{"compound": "TlTaS₃", "space_group": "Pnma, no. 62", "method": "vdW-DF3-opt2", "volume per atom [Å³ per atom]": 23, "lab value": "volume 22.97 Å³/atom (diffraction)"}